r2SCAN meta-GGA run on Ca6MoWO12 (R-3), +3% uniaxial strain along [11-20] finished: cell parameter along the c axis = 10.86 Å, mass density = 4.190 g cm⁻³, mean nearest-neighbour distance = 2.046 Å, min. W–1NN distance = 1.931 Å, longest center-to-vertex distance in the W coordination polyhedron = 1.942 Å, average strain perpendicular to the loading direction = -0.915 %
r2SCAN meta-GGA run on Si5GeSn4 (R3m), +1% biaxial strain in the (10-10) plane finished: cell parameter along the c axis = 51.73 Å, mass density = 4.337 g cm⁻³, mean nearest-neighbour distance = 2.462 Å, min. Sn–1NN distance = 2.584 Å, longest center-to-vertex distance in the Sn coordination polyhedron = 2.858 Å, lattice strain perpendicular to the (10-10) planes = -0.536 %
HSE06 hybrid DFT run on RbK2Cu3P2 (R-3m), +2.25% strain applied along the [11-20] axis finished: cell parameter along the c axis = 20.00 Å, mass density = 3.499 g cm⁻³, mean nearest-neighbour distance = 2.700 Å, min. Cu–1NN distance = 2.251 Å, longest center-to-vertex distance in the Cu coordination polyhedron = 2.253 Å, average strain perpendicular to the loading direction = -0.637 %
r2SCAN meta-GGA run on Ag5PdAl9 (R3), under biaxial strain of +2.4% in the (10-10) plane finished: cell parameter along the c axis = 16.28 Å, mass density = 5.546 g cm⁻³, mean nearest-neighbour distance = 2.591 Å, min. Ag–1NN distance = 2.591 Å, longest center-to-vertex distance in the Ag coordination polyhedron = 3.268 Å, lattice strain perpendicular to the (10-10) planes = -2.135 %
r2SCAN meta-GGA run on CrMoRu6 (P-6m2), +1% strain applied along the [11-20] axis finished: cell parameter along the c axis = 4.253 Å, mass density = 11.52 g cm⁻³, mean nearest-neighbour distance = 2.632 Å, min. Mo–1NN distance = 2.645 Å, longest center-to-vertex distance in the Mo coordination polyhedron = 2.735 Å, average strain perpendicular to the loading direction = -0.257 %
HSE06+D3 run on gamma-N finished: cell parameter along the c axis = 5.305 Å, mass density = 1.107 g cm⁻³, mean nearest-neighbour distance = 1.102 Å; vs experiment: N2 (face-centred cubic, Pa-3): density 1.026 g/cm³ (single crystal)
HSE06+D3 run on C8H10 (Pbca), under biaxial strain of -4.5% in the (100) plane (remark: doubtful: two programs disagree under rVV10) finished: cell parameter along the c axis = 6.652 Å; vs experiment: C8H10 (Pbca): a = 5.953, b = 16.743, c = 7.059 Å (150 K, diffraction, on the paper's own axes)
r2SCAN meta-GGA run on CaNi2Ga (P63/mmc) (remark: doubtful) finished: cell parameter along the c axis = 9.778 Å
r2SCAN meta-GGA run on Ta3B2 (P4/mbm), +0.5% strain applied along the [100] axis finished: cell parameter along the c axis = 3.288 Å, mass density = 14.82 g cm⁻³, mean nearest-neighbour distance = 2.242 Å, min. Ta–1NN distance = 2.449 Å, longest center-to-vertex distance in the Ta coordination polyhedron = 2.818 Å, average strain perpendicular to the loading direction = -0.101 %; vs experiment: unstrained Ta3B2 (tetragonal, P4/mbm): density 14.92 g/cm³ (theoretical density); unstrained Ta3B2 (tetragonal, U3Si2 type, P4/mbm): a = 6.184, c = 3.286 Å
HSE06 hybrid DFT run on stannite Cu2CdSnS4 (I-42m), +0.5% uniaxial strain along [100] finished: cell parameter along the c axis = 10.89 Å, mass density = 4.687 g cm⁻³, mean nearest-neighbour distance = 2.378 Å, min. Cu–1NN distance = 2.343 Å, longest center-to-vertex distance in the Cu coordination polyhedron = 2.343 Å, average strain perpendicular to the loading direction = -0.206 %; vs experiment: unstrained Cu2CdSnS4 (I-42m): a = 5.586, c = 10.83 Å (298 K); unstrained Cu2CdSnS4 (tetragonal, I-42m): density 4.766 g/cm³ (X-ray density)
r2SCAN meta-GGA run on BaCdCu2P2 (P-3m1) (remark: doubtful) finished: cell parameter along the c axis = 8.034 Å, mean distance between the cadmium site and the 12 closest atoms = 2.885 Å
HSE06 hybrid DFT run on RbCuWO4 (I-4), under biaxial strain of -3% in the (001) plane (remark: doubtful: two programs disagree under PBEsol) finished: cell parameter along the c axis = 8.232 Å, longest center-to-vertex distance in the Rb coordination polyhedron = 3.410 Å, lattice strain perpendicular to the (001) planes = 4.626 %
r2SCAN meta-GGA run on Ta3Ni4 (I4/mmm), -1% strain applied along the [100] axis finished: cell parameter along the c axis = 19.44 Å, mass density = 13.49 g cm⁻³, mean nearest-neighbour distance = 2.575 Å, min. Ta–1NN distance = 2.575 Å, longest center-to-vertex distance in the Ta coordination polyhedron = 3.163 Å, average strain perpendicular to the loading direction = 0.393 %
r2SCAN meta-GGA run on Li2BaSiO4 (I-42m), under biaxial strain of +1% in the (100) plane finished: cell parameter along the c axis = 7.099 Å, mass density = 4.057 g cm⁻³, mean nearest-neighbour distance = 1.877 Å, min. Li–1NN distance = 2.078 Å, longest center-to-vertex distance in the Li coordination polyhedron = 2.134 Å, lattice strain perpendicular to the (100) planes = -0.936 %
DFT (PBEsol) run on NpBr4 (I41/amd), under biaxial strain of +1.5% in the (100) plane finished: cell parameter along the c axis = 8.033 Å, mass density = 6.053 g cm⁻³, mean nearest-neighbour distance = 2.777 Å, min. Np–1NN distance = 2.764 Å, longest center-to-vertex distance in the Np coordination polyhedron = 3.033 Å, lattice strain perpendicular to the (100) planes = -0.367 %
r2SCAN meta-GGA run on kesterite Cu2ZnGeS4 (I-4), -3% strain applied along the [110] axis finished: cell parameter along the c axis = 10.71 Å, mass density = 4.466 g cm⁻³, mean nearest-neighbour distance = 2.264 Å, min. Cu–1NN distance = 2.273 Å, longest center-to-vertex distance in the Cu coordination polyhedron = 2.294 Å, average strain perpendicular to the loading direction = 0.886 %; vs experiment: unstrained Cu2ZnGeS4 (I-4): a = 5.342, c = 10.51 Å (X-ray diffraction); unstrained Cu2ZnGeS4 (tetragonal): density 4.3561 g/cm³ (from lattice parameters, X-ray)